[HSEsol] K2SrZn2S4 (space group C2/m), Sb substituting for S (3-fold site), 1 in 24: calculated max. energy gap near E_F = 1.604 eV, calculated HOMO-LUMO gap = 1.032 eV, net spin magnetic moment per cell = 1 μB, maximum local spin moment = 0.345 μB
[optB88-vdW] intermetallic MgPd2Au5 (space group No. 55): density of states N(E) averaged over approximately E_F ± 0.4 eV = 0.282 states/eV per atom
[GFN1-xTB (tight binding)] cubic diamond (carbon): incompressibility = 530 GPa [experiment: bulk modulus = 446 GPa (diamond)]
[rigid-ion Morse (force field)] calcium magnesium tin oxide CaMgSn2O6 (space group No. 146): G_H = 65.77 GPa, Young's modulus (Voigt–Reuss–Hill average) = 170.3 GPa, maximum phonon frequency at Γ (simulation cell) = 743.7 cm⁻¹, ΔH_mix relative to CaSnO3 (R-3) and MgSnO3 (R-3) = 16.58 meV/atom, ν_H = 0.294, polycrystalline longitudinal elastic wave velocity v_l = 6.508 km/s
[r²SCAN+D3(BJ)] magnesium cadmium zinc oxide MgCdZnO3 (space group No. 186), neutral zinc vacancy, 48-atom supercell, referenced to the pure elements: formation energy E_f = 6.49 eV
[PET-MAD-S 1.6 (machine-learned potential)] CrB-type LaGa (space group Cmcm): E_f = -0.68 eV/atom
[DFT (r2SCAN)] intermetallic TaVFe4 (space group No. 216), neutral tantalum-on-vanadium antisite, 24-atom supercell, referenced to the pure elements: formation energy E_f = -0.51 eV
[DFT (PBEsol)] radium chromium sulfide RaCrS2 (space group No. 129): isotropic aggregate V_S = 2.246 km/s, Debye temperature (elastic) = 258.0 K
[r²SCAN+SOC] palladium platinum germanide Pd2PtGe2 (space group No. 36), (010) surface, 20.4 Å thick: surface energy σ = 1.00 J/m2
[DFT (r2SCAN)] intermetallic Mn2Co3Al (space group No. 65), (010) surface, 11.9 Å thick: surface energy σ = 2.73 J/m2
[SevenNet-l3i5 (machine-learned potential)] intermetallic Sc5Pd2Au (space group No. 140), scandium-site hafnium (12-fold site), 1-in-20 replacement: substitution energy = 0.40 eV
[r²SCAN+D3(BJ)] Pt3SeS5 (space group Cm), sheet, 1 layer: cleavage energy E_cl = 0.43 J/m2
[PET-OMat-S (machine-learned potential)] GaB4As5 (space group No. 44): E_f = 0.03 eV/atom
[BEEF-vdW] zirconium nickel silicide Zr2Ni2Si3 (space group No. 11), zirconium-site titanium (9-fold site), 1-in-8 replacement: substitution energy = 0.98 eV
[r²SCAN+rVV10] MgV2O6 (space group C2/c), (001) surface, 8.1 Å film: IP = 8.57 eV
[DFT (PBEsol)] intermetallic Ir3Ni (space group No. 123), neutral iridium vacancy (next to 12 Ir), 32-atom cell, Ir-rich growth conditions: formation energy E_f = 2.11 eV
[PET-OMAD-S (machine-learned potential)] CaCuO2 (space group P4/mmm): volume per atom = 11.5 Å^3/atom
[DFT (r2SCAN)] LaPdGa2Si (space group Imm2): a-axis length = 4.225 Å, length of lattice vector b = 4.240 Å, c-axis length = 10.60 Å, mass density = 7.222 g/cm^3, mean nearest-neighbour (NN) spacing = 2.646 Å, separation of the closest pair of atoms = 2.482 Å
[HSEsol] strontium silver germanide Sr2Ag2Ge (space group No. 15), (010) surface, 11.9 Å thick: work function = 2.98 eV
[DFT (LDA)] α′-InAg3 (space group No. 221), silver-site nickel, 1-in-24 replacement (remark: doubtful): density of states N(E) averaged over approximately E_F ± 0.4 eV = 0.351 states/eV per atom
[DFT (r2SCAN)] rubidium sodium manganese oxide Rb2NaMnO4 (space group No. 11), (010) surface, 8.9 Å thick: net magnetization = 0.25 μB/atom
[r²SCAN+D3(BJ)] calcium aluminum silicon nitride (space group No. 4), (100) surface, 9.8 Å thick: IP = 3.85 eV
[DFT (r2SCAN)] intermetallic HfZrAg (space group No. 107), zirconium-site titanium, 1-in-9 replacement: substitution energy = 0.30 eV
[rev-vdW-DF2] indium(II) selenide (space group No. 8): incompressibility = 26 GPa [experiment: InSe (phase not stated): bulk modulus = 24 GPa]
[r²SCAN+rVV10] manganese platinum sulfide Mn3PtS8 (space group No. 166), nanosheet, 1-layer: IP = 6.21 eV
[DFT (PBEsol)] intermetallic Co2NiAl (space group No. 160), (11-20) surface, 5.1 Å thick: surface energy σ = 2.18 J/m2
[r²SCAN-L] intermetallic BaPt2Zn4 (space group No. 136) (remark: doubtful: it includes the strain energy of another functional's geometry): E_f = -0.57 eV/atom
[DFT (r2SCAN)] Co2Cs4Se3SF2 (space group No. 8) (remark: doubtful): directional harmonic mean hole mass ⟨1/m_h*⟩⁻¹ = 1.605 m_0
[DFT (PBEsol)] VCo8 (space group I4/mmm), (110) surface, 20.9 Å film (remark: doubtful): work function = 4.74 eV
[DFT (r2SCAN)] Nb4AlC2P (space group P-6m2), (11-20) surface, 6.4 Å film: work function = 3.73 eV
[r²SCAN+D3(BJ)] ordered HfSe1.75Te0.25 (space group No. 156), selenium-site iodine (site 4 of 7), 1-in-21 replacement: substitution energy = 0.60 eV
[DFT (PBEsol)] intermetallic MnCu2In (space group No. 225): volume per atom = 14.1 Å^3/atom [experiment: volume = 14.80 Å³/atom (diffraction)]